Ba₂TiO₅ in P2₁2₁2₁ by r2SCAN -> volume 16 Å³ per atom
SnAgF₅ in C2/c by r2SCAN -> volume 16 Å³ per atom
EuF₂ in Fm3̄m by r2SCAN -> volume 16 Å³ per atom [lab value: volume 16.23 Å³/atom (diffraction)]
LiC₃₂O₄N₂H₃₃ in P1 by r2SCAN+D4 -> volume 8 Å³ per atom
AlCoO₃ in R3̄, spin polarisation off by r2SCAN -> volume 9 Å³ per atom
MgScO(BO3) in Pnma by r2SCAN+rVV10 -> volume 10 Å³ per atom
YAlGeO5 in Pbam by r2SCAN -> volume 11 Å³ per atom
Cu₃Ni₅W in Pmmn by r2SCAN -> volume 11 Å³ per atom
LiAlB8 in Pmn21 by r2SCAN -> volume 8 Å³ per atom
Zr₆ON₆ in P3m1 by r2SCAN -> volume 12 Å³ per atom
GaCd₂AgSe₂S₂ in Cm by r2SCAN+rVV10 -> volume 25 Å³ per atom
Sn₃Hf₆C₄ in P6̄m2 by PBEsol -> volume 16 Å³ per atom
CdYAsSe in P3̄ by r2SCAN+rVV10 -> volume 26 Å³ per atom
V₄IrSc₃O₁₆ in C2/m by r2SCAN+U -> volume 13 Å³ per atom
CsRh4GeSiAs in Pmmm by r2SCAN -> volume 21 Å³ per atom
Ti₂HfO₆ in C2/m by r2SCAN -> volume 12 Å³ per atom